First-principles data

Formula	Symmetry	System	experimental value	Functional	Remark	Magnetization M [μ_B/atom]
WCo2Pt	I4/mmm	at 5 GPa	-	LDA	-	0.00
CrSiO3	Pmma	up-up-down magnetic order	-	SCAN0	-	0.27
Fe8Pt6CoPd	P-1	under 10 GPa	-	HSE06	-	1.94
Fe2AgIn3	P4/mmm	-	-	LDA (VWN)	-	0.64
Mn3Fe2Ni2	Imm2	at 5 GPa	-	PBEsol	doubtful	0.27
FeV2InN	P4/mmm	on the lattice of FeCo2InN	-	LDA	-	0.34
BaGdO6I	P312	-	-	PBEsol	-	0.78
Sr2LaMn2O7	I4mm	↑↓↑↓ spin stacking of (110) planes	-	HSE06	-	0.00
Eu2CuAu3Sn4	C222	-	-	PBEsol	-	1.38
CoAu4Cu3	Pmmm	-	-	HISS	doubtful: it relaxed to a cell whose proportions differ from the given one's by over 8%	0.29
NiGeO3	R32	-	-	r2SCAN+rVV10	-	0.40
Fe3Pt2PdNi6	Pmm2	-	-	WC	-	1.17
FeCo2Rh	C2/m	-	-	BLYP	-	1.60
NdSH	P4/nmm	-	-	revM06	-	1.00
ZrVS3Se	Pm	uniaxially strained by +1.5% along [010]	-	r2SCAN+rVV10	-	0.17
Mn3PtPdNi7	Pmmm	under 3 GPa	-	WC	-	1.19
CeRu2As2	I4/mmm	(001) plane strained biaxially by +2%	unstrained CeRu2As2 (I4/mmm): saturation moment per atom 0.234 μB (powder, in a saturating field, along c, 2 K, high-field magnetisation along the easy axis)	PBEsol	-	0.08
FeTl2	I41/amd	-	-	HSE06	-	1.02
SbNi2GaO6	R3	-	-	PBEsol+SOC	-	0.00
fcc Ni	-	uniaxially strained by -0.75% along [111]	unstrained Ni (Fm-3m): saturation moment per atom 0.6 μB (bulk)	r2SCAN+SOC	-	0.72
Tl4MoS4	P-43m	-	-	AM05	doubtful	0.00
ErZrCo2	Fm-3m	(110) plane strained biaxially by +3%	-	r2SCAN	doubtful: the run may have ended in a false, metastable or unconverged electronic or spin state	1.08
Tm2O2S	P-3m1	-	-	HSE06	-	0.80
MnPbSb2O8	Cmmm	-	-	optB88-vdW	-	0.29